Computed values

[revTPSS] cubic Ag-Au-Sn compound AgAuSn (#216): volume per atom = 21.8 Å³/atom
[HISS] orthorhombic Ta-Nb-Mn-Fe compound Ta4Nb4MnFe (#65): volume per atom = 16.4 Å³/atom
[PET-OMAD-S (machine-learned potential)] orthorhombic Ba (#63): volume per atom = 57.7 Å³/atom; vs experimental value: Ba (Im-3m): volume 63.44 Å³/atom (300 K, diffraction)
[PET-OMAD-S+D3(BJ) (machine-learned potential)] ZnSe (zinc selenide): volume per atom = 21.7 Å³/atom; vs experimental value: volume 22.55 Å³/atom (diffraction)
[r²SCAN] trigonal Ca2MgS3 (calcium magnesium sulfide) (#164): volume per atom = 21.2 Å³/atom
[vdW-DF3-opt2] hexagonal BP (#194): volume per atom = 10.4 Å³/atom; vs experimental value: BP (F-43m): volume 11.77 Å³/atom (diffraction)
[revTPSS] cubic Pd-Sn compound PdSn2 (#225), uniaxially strained by -3% along [001]: volume per atom = 22.2 Å³/atom; vs experimental value: unstrained PdSn2 (I41/acd): volume 21.37 Å³/atom (diffraction)
[PET-OMat-S (machine-learned potential)] tetragonal Pd-Ag-Zn compound Pd2Ag2Zn (#139): volume per atom = 15.9 Å³/atom
[optB88-vdW] hexagonal Ba-In compound BaIn2 (#191): volume per atom = 35.8 Å³/atom
[rVV10] trigonal NbAlN2 (niobium aluminum nitride) (#156): volume per atom = 12.4 Å³/atom
[PBEsol+D3(BJ)] monoclinic Al2InGa2As5 (aluminum indium gallium arsenide) (#8): volume per atom = 23.3 Å³/atom
[r2SCAN+SOC] trigonal LaAuMgSb2 (lanthanum gold magnesium antimonide) (#156): volume per atom = 30.0 Å³/atom
[GGA-PBEsol] trigonal MgCd3Hg2Te6 (magnesium cadmium mercury telluride) (#156): volume per atom = 34.2 Å³/atom
[PET-OMat-S (machine-learned potential)] orthorhombic Mg-Zn-Cd compound Mg3ZnCd (#44): volume per atom = 21.4 Å³/atom
[GGA-PBEsol] monoclinic Bi4SeTe5 (#12): volume per atom = 34.0 Å³/atom
[LDA] tetragonal Sn3Si7 (tin silicide) (#119), (001) in-plane biaxial strain of -1.5%: volume per atom = 23.0 Å³/atom
[GGA-PBEsol] trigonal Mg3Hg3S4Se2 (#156): volume per atom = 25.1 Å³/atom
[PET-OMAD-S (machine-learned potential)] tetragonal Ti2Nb2CN3 (#99): volume per atom = 10.1 Å³/atom
[GGA-PBEsol] HgGa2S2Se2 (C2), at 3 GPa: volume per atom = 22.2 Å³/atom
[GGA-PBEsol] CaMg2H6 (P4/mmm), +2.4% biaxial strain in the (110) plane: volume per atom = 12.0 Å³/atom
[r²SCAN] HfTi2Mg (P4/mmm): volume per atom = 19.2 Å³/atom
[r²SCAN] tetragonal LaAs2O4I (#123): volume per atom = 16.7 Å³/atom
[GGA-PBEsol] orthorhombic Sr2CoO3 (strontium cobalt oxide) (#71): volume per atom = 13.8 Å³/atom
[SOGGA] rhombohedral KNa2Au3SbP (#160): volume per atom = 23.8 Å³/atom